Formula	Space group	System	experiment	Functional	Remark	Result
YScN2	C2/m	+2% biaxial strain in the (001) plane	-	PET-MAD-S 1.6+D3(BJ) (machine-learned potential)	-	volume 13 Å³/atom
PbSSeZn	R3m, no. 160	on the lattice of PbCdSSe	-	DFT-PBEsol	-	mean distance to the nearest neighbour 2.600 Å; mean distance from the Zn site to its 4 nearest neighbours 2.502 Å
GaS3Sb	R3c, no. 161	at 0.5 GPa	-	HSE06@PBE	-	calculated band gap 1.2 eV
Ni3Al4	C2/m	+2% uniaxial strain along [010]	-	DFT-PBEsol	-	longest distance from Ni to its first shell of neighbours 2.517 Å; mean transverse strain -0.550 %
CuF2 (copper fluoride)	-	isolated sheet, +2.4% biaxial strain in its plane	-	RPBE+D3	-	hole mass (harmonic mean over directions) 1.956 m_e; largest spin moment on one atom 0.689 μB
intermetallic ScCu2	I4/mmm, no. 139	-	-	DFT-PBE	-	volume 15 Å³/atom
AlCu	Pm-3m	-	AlCu (C2/m): volume = 14.03 Å³/atom (diffraction)	MACE-MPA-0 (machine-learned potential)	-	volume 13 Å³/atom
ordered CdSe0.25Te0.75	P3m1, no. 156	-	-	DFT-PBE	-	formation energy -0.5 eV/atom
BaAl2HfO6 (barium aluminum hafnium oxide)	R32, no. 155	-	-	DFT-PBEsol	-	hole mass (harmonic mean over directions) 1.044 m_e
CdHgSe2	Cm	-	-	Stillinger-Weber (force field)	-	volume 28 Å³/atom
Pt	Fm-3m	-	-	DFT-PBE	doubtful	density of states within about 0.2 eV of the Fermi level 1.865 states/eV per atom
KFeTe2	C2/c	-	-	PET-OMat-S (machine-learned potential)	-	volume 33 Å³/atom
intermetallic Sn2Co	I4/mcm, no. 140	-	-	SCAN	doubtful: it includes the strain energy of another functional's geometry	formation energy 0.1 eV/atom
MgAl2HfO6 (magnesium aluminum hafnium oxide)	R32, no. 155	-	-	DFT-PBEsol	-	hole mass (harmonic mean over directions) 0.793 m_e
Ru2AlO4 (ruthenium aluminum oxide)	Fd-3m, no. 227	-	-	PET-OMat-S (machine-learned potential)	-	lowest optical phonon at the zone centre (negative if imaginary) 167.4 cm⁻¹
Pt3Ni3Sb2 (platinum nickel antimonide)	P-4m2, no. 115	-	-	PET-OMat-S (machine-learned potential)	-	elastic constant C44 15.06 GPa
SSb2Te2	-	isolated sheet, +1.5% biaxial strain in its plane	-	hybrid DFT (HSE06)	doubtful	ionization energy 5.2 eV
As2Ge2Te5	P-3m1, no. 164	-	-	rSCAN	-	calculated band gap 0.3 eV
SSe2TeZn4	Amm2, no. 38	-	-	SCAN	doubtful: it includes the strain energy of another functional's geometry	formation energy -0.7 eV/atom
HfZrTi2O8 (hafnium zirconium titanium oxide)	Pmm2, no. 25	+1.5% shear strain between [001] and [010]	-	DFT-PBEsol	-	mean electron effective mass 0.72 m_e
S2Se2TaW	P3m1, no. 156	-	-	DFT-PBE	-	density of states within about 0.2 eV of the Fermi level 0.431 states/eV per atom
Sn2ZrTiO6	Pmm2	-	-	DFT-PBEsol	doubtful	hole mass (harmonic mean over directions) 0.471 m_e
CoNiB (cobalt nickel boride)	Fmmm, no. 69	-	-	SevenNet-0 (machine-learned potential)	-	lowest optical phonon at the zone centre (negative if imaginary) -194.9 cm⁻¹
Cs2NaAlF6 (cesium sodium aluminum fluoride)	Fm-3m, no. 225	-	-	DFT-PBE	-	calculated band gap 6.7 eV